Computed values

With DFT-r2SCAN, we obtain for GaAl2WTiHf in Cm (1:1 superlattice) an atomic volume of 16.6 Å³ per atom. Calculations on magnesium zinc oxide (MgZnO2) in P4/mmm (1:1 superlattice) with DFT-r2SCAN yield an atomic volume of 9.5 Å³ per atom. In experiments on CaO (Fm-3m), the volume is 13.94 Å³/atom (298 K, diffraction). With DFT-r2SCAN, we obtain for calcium oxide (CaO) an atomic volume of 13.8 Å³ per atom. Calculations on TaTeSe3 in Ama2 with DFT-PBEsol yield an atomic volume of 23.7 Å³ per atom.